Calculated properties

CaAu4In2 (I4/mmm, no. 139), under biaxial strain of -2% in the (100) plane
functional: PET-OMat-S (machine-learned potential)
atomic volume: 21.0 Å³ per atom

Li2BaSiO4 (I-42m, no. 121), under biaxial strain of -2% in the (100) plane
functional: PET-OMat-S (machine-learned potential)
atomic volume: 12.5 Å³ per atom
experimental value: unstrained Li2BaSiO4 (P63cm): volume = 12.55 Å³/atom (298 K, diffraction)